Compound; Space group; Case; Theory; Remark; Result; expt.
Cu4NbRh; F-43m, #216; -; r2SCAN; -; "length of lattice vector a 6.727 Å; calculated density 9.821 g/cm³; avg. NN distance rNN 2.510 Å"; -
N6S2TeTi6; P-31m, #162; -; PBEsol; -; "average DOS within approximately ±0.4 eV of the Fermi level 0.177 states/eV per atom; Voigt–Reuss–Hill shear modulus 68.64 GPa; E_VRH 180.6 GPa; elastic tensor component C11 266.5 GPa; elastic tensor component C12 155.7 GPa; elastic tensor component C13 97.87 GPa"; -
Al5Mn2TaTi; Cm, #8; -; LDA; -; average DOS within approximately ±0.2 eV of the Fermi level 0.704 states/eV per atom; -
Chevrel-phase Mo3Te4; -; +0.8% (11-20) biaxial strain; r²SCAN0; -; average volume per atom 25.9 A^3/atom; unstrained Mo3Te4 (R-3): volume 24.94 Å³/atom (293 K, diffraction)
BeLi2SiTe4; Ama2, #40; -; BEEF-vdW; doubtful: it includes the strain energy of another functional's geometry; E_f -0.36 eV atom⁻¹; -
AgHfPt6; Cmmm, #65; Cmmm site ordering; MACE-MPA-0 (machine-learned potential); -; "Voigt–Reuss–Hill shear modulus 73.91 GPa; E_VRH 197.7 GPa; highest Γ-point phonon frequency of the simulation cell 176.7 cm⁻¹; configurational energy (P4/mmm ordering taken as zero) 15.83 meV atom⁻¹; Hill-averaged Poisson ratio 0.338; polycrystalline longitudinal sound velocity 4.028 km s⁻¹"; -
AlMn3V2; P4/mmm, #123; -; PET-OMat-S (machine-learned potential); -; "elastic tensor component C44 85.28 GPa; Hill-averaged Poisson ratio 0.227; polycrystalline longitudinal sound velocity 6.425 km s⁻¹; polycrystalline shear wave velocity 3.818 km s⁻¹; θD from the mean sound velocity 546.7 K"; -
HgS3Se2Zn4; Imm2, #44; -; LDA; -; CBM effective mass 0.10 m_0; -
KB2AsO6; R-3; -; PBEsol; -; bulk modulus B 72 GPa; -
PtNiCu3Al5; P4mm; -; BEEF-vdW; -; average DOS within approximately ±0.2 eV of the Fermi level 0.233 states/eV per atom; -
Mo2Co3Si4; Imm2; +3.6% biaxial strain in the (001) plane; LAK; -; average DOS within approximately ±0.2 eV of the Fermi level 0.706 states/eV per atom; -
FeAl5; P-62m; spins alternating (10-10) planes; PBEsol; -; net magnetic moment μ 0.00 μ_B/atom; -
Rb3KIn4P4H4; R3m; -; PET-OMAD-S (machine-learned potential); -; average volume per atom 23.9 A^3/atom; -
O6PdSr2Zr; P4/mmm, #123; P4/mmm atomic arrangement with 67% mixed pairs; PBEsol; -; "average DOS within approximately ±0.4 eV of the Fermi level 0.364 states/eV per atom; configurational energy (Fm-3m ordering taken as zero) 42.94 meV atom⁻¹"; -
CsLaO6Pb2; P4/mmm, #123; -; r2SCAN; -; average volume per atom 15.7 A^3/atom; -
Sr4PSbICl; P-1; P-1 order; SevenNet-l3i5+D3(BJ) (machine-learned potential); -; E_f -1.57 eV atom⁻¹; -
Pd; -; -; GFN1-xTB (tight binding); -; "Voigt–Reuss–Hill shear modulus 8.20 GPa; E_VRH 24.15 GPa; elastic tensor component C11 151.1 GPa; elastic tensor component C12 148.8 GPa; elastic tensor component C44 21.95 GPa; Hill-averaged Poisson ratio 0.473"; shear modulus 44 GPa (fcc), Young's modulus 112 GPa (fcc, 298 K), C11 226.51 GPa (single crystal, 220 K), C12 176 GPa (cubic, single crystal), C44 71.73 GPa (fcc, single crystal, 300 K, adiabatic), Poisson's ratio 0.39 (polycrystal, 295 K)
AuH6LiRb2; I4/mmm, #139; -; r2SCAN; -; average volume per atom 15.9 A^3/atom; -
FrK2NbO4; I-42m, #121; -; r2SCAN; -; CBM effective mass 0.52 m_0; -
ZnSi2O5; C2/c; -; rigid-ion Morse (force field); without LO-TO splitting; highest optical phonon frequency at Γ 968 cm⁻¹; -
In2Si2O7; C2/m; +0.8% uniaxial strain along [001]; r2SCAN; -; CBM effective mass 0.38 m_0; -
Al3As3Ga2P2; Cm, #8; -; B1WC; -; computed band-gap energy 2.18 eV; -
Au3Mn2Zn; Cmmm, #65; -; r2SCAN; -; net magnetic moment μ 0.00 μ_B/atom; -
CrO6Sb2; P42/mnm, #136; -; r2SCAN; -; "calculated density 6.214 g/cm³; avg. NN distance rNN 2.023 Å; length of lattice vector a 4.701 Å; cell length c 9.467 Å; mean Cr-site bond distance (CN = 6) 2.018 Å"; -